Calculated properties

| compound | space group | system | method | result | lab value |
|---|---|---|---|---|---|
| KAgSe | P4/nmm | [001], [110] shear strain component = +1.8% | r2SCAN+D3(BJ) | energy relative to the unstrained cell 0.302 meV/atom; shear stress 0.212 GPa | - |
| B2 CoFe | - | -1.2% (110) biaxial strain | DFT (PBEsol) | volume 11 Å³ per atom | unstrained CoFe (Pm-3m): volume = 11.66 Å³/atom (diffraction) |